Simulation summary

r2SCAN run on orthorhombic FeGaO3 finished: magnetization M = 0.00 μB/atom [measured: saturation moment per atom 0.09 μB (orthorhombic Pc2_1n, ceramic, 5 K, vibrating sample magnetometry)]
r2SCAN run on tetragonal Ba-In compound BaIn4 in I4/mmm finished: magnetization M = 0.00 μB/atom
r2SCAN run on FeRhS4 in P21/c finished: magnetization M = 0.14 μB/atom
r2SCAN run on Ti3SnN in Cmcm finished: magnetization M = 0.00 μB/atom
r2SCAN run on hexagonal molybdenum selenide Mo15Se19 in P63/m finished: magnetization M = 0.00 μB/atom
r2SCAN+rVV10 run on tetragonal silver cadmium indium selenide AgCd2InSe4 in I-42m finished: magnetization M = 0.00 μB/atom
r2SCAN+U run on Ca2TiWO6 in P21/c finished: magnetization M = 0.00 μB/atom
r2SCAN+U run on HoAlO3 in Pnma (remark: 4f moments left out) finished: magnetization M = 0.00 μB/atom